- zircon-type yttrium vanadate: revTPSS lattice parameter a 7.165 angstrom, c lattice constant 6.289 angstrom; vs measured: a = 7.123, c = 6.292 Å (zircon type)
- CeRu2Si2 [I4/mmm, No. 139]: r²SCANh lattice parameter a 4.204 angstrom, c lattice constant 9.815 angstrom; vs measured: a = 4.19, c = 9.78 Å
- inverse Heusler Fe2CoSi: r²SCAN+D3 volume per atom 10.6 Å^3/atom
- LiCaAlF6 [P-31c]: optB86b-vdW elastic modulus C33 106 GPa, elastic modulus C44 51.7 GPa, elastic modulus C66 38.8 GPa
- monoclinic potassium hexafluoroyttrate: B3LYP volume per atom 19.3 Å^3/atom
- body-centered cubic niobium metal: optB88-vdW bulk modulus B 174 GPa; vs measured: bulk modulus = 170.2 GPa (300 K)
- Na2CdGe2Se6 [Cc]: revPBE+D3 lattice parameter a 7.434 angstrom, cell length b 13.144 angstrom, c lattice constant 11.944 angstrom, lattice parameter β 98.42 deg
- chromium(III) sulphate (Cr2(SO4)3) [R-3, No. 148]: r²SCAN0 computed energy band gap 6.39 eV
- TbIG (Tb3Fe5O12) [Ia-3d, No. 230]: LAK (remark: 4f moments left out) spin magnetic moment μS on the iron atom 3.94 Bohr magnetons
- HgCr2Se4 [Fd-3m]: MS2 formation energy from the elements -0.63 eV/atom
- caesium sulphate (Cs2SO4) [Pnma, No. 62]: PET-MAD (a learned potential that was trained on r²SCAN), at its own relaxed structure and not DFT's volume per atom 20.1 Å^3/atom; vs measured: volume = 20.00 Å³/atom (diffraction)
- CoP2 [P21/c]: LDA formation energy from the elements -0.73 eV/atom
- KEuGeS4 [P21, No. 4]: r²SCAN+rVV10, harmonic (remark: without LO-TO splitting) ω_max(Γ) 408 cm-1
- bismuth copper selenium oxide (BiCuOSe) [P4/nmm, No. 129]: r2SCAN E_coh 3.61 eV/atom
- Bi4Si3O12 [I-43d]: vdW-DF-cx lattice parameter a 10.276 angstrom; vs measured: a = 10.27 Å (eulytite)
- chalcopyrite TlCuSe2: PBEsol lattice parameter a 5.848 angstrom, c lattice constant 11.773 angstrom; vs measured: a = 5.83 Å (chalcopyrite, 300 K)
- B2 TiRu [Pm-3m]: MS2 volume per atom 14.3 Å^3/atom; vs measured: volume = 14.42 Å³/atom (diffraction)
- antifluorite potassium monoxide [Fm-3m, No. 225]: optB86b-vdW formation energy from the elements -1.20 eV/atom; vs measured: formation enthalpy = -363.2 kJ/mol, or -1.255 eV/atom (antifluorite, 298 K)
- brannerite-type MgV2O6 [C2/m]: r2SCAN volume per atom 11.2 Å^3/atom; vs measured: volume = 11.28 Å³/atom (diffraction)
- antifluorite disodium telluride: PBE formation energy from the elements -0.94 eV/atom; vs measured: formation enthalpy = -1.214 eV/atom (298 K)
- scheelite-type BaWO4 [I41/a]: revPBE+D3 computed minimum direct energy gap 4.77 eV
- osmium(VIII) oxide (OsO4) [C2/c, No. 15]: r²SCAN+D4 volume per atom 15.4 Å^3/atom; vs measured: OsO4 (C2): volume = 16.43 Å³/atom (diffraction)
- BaCuB2O5 [C2, No. 5]: PBEsol+U (remark: of the electrons alone, at long wavelengths, on the crystal relaxed again in that, with a U of 7 eV on Cu) refr. index 1.86, refractive index anisotropy (Δn) 0.313
- KCu3S2 [C2/m, No. 12]: r2SCAN lattice parameter a 14.520 angstrom, cell length b 3.869 angstrom, c lattice constant 8.246 angstrom, lattice parameter β 113.04 deg; vs measured: a = 14.773, b = 3.946, c = 8.182 Å (single crystal, X-ray diffraction, on the paper's own axes)
- rutile titania: HSEsol computed energy band gap 3.43 eV; vs measured: band gap = 3.1 eV (rutile, bulk)
- rock-salt BaSe [Fm-3m]: HSE06 (remark: without LO-TO splitting) ω_max(Γ) 105 cm-1; vs measured: highest zone-centre phonon = 100 cm⁻¹ (infrared reflection TO mode)
- PrLuSe3 [Cmcm, No. 63]: optB86b-vdW volume per atom 26.0 Å^3/atom; vs measured: volume = 25.67 Å³/atom (193 K, diffraction)
- Nb2C [Pnma]: r2SCAN volume per atom 14.1 Å^3/atom
- A15 Nb3Sn [Pm-3n]: optB86b-vdW shear modulus (isotropic average) 33.7 GPa, tensile modulus (isotropic) 95.0 GPa, Poisson's ratio (polycrystalline average) 0.408, elastic modulus C11 230 GPa, elastic modulus C12 144 GPa, elastic modulus C13 144 GPa; vs measured: Young's modulus = 130 GPa (A15, polycrystal, 300 K, reacted layer, about 1-2 at.% Cu, slightly Sn-poor, vibrating reed), C11 = 253.8 GPa (single crystal, 300 K, ultrasonic velocity), C12 = 112.4 GPa (single crystal, 300 K, ultrasonic velocity)
- Tl2CeP2S7 [P21/c]: optB88-vdW volume per atom 25.6 Å^3/atom; vs measured: volume = 25.06 Å³/atom (175 K, diffraction)
- TlPbI3 [Cmcm]: revPBE+D3 (remark: D3 may have made this false) volume per atom 42.3 Å^3/atom; vs measured: volume = 40.81 Å³/atom (diffraction)
- α-K2Hg3Sn2S8: SCAN volume per atom 28.1 Å^3/atom; vs measured: volume = 27.20 Å³/atom (293 K, diffraction)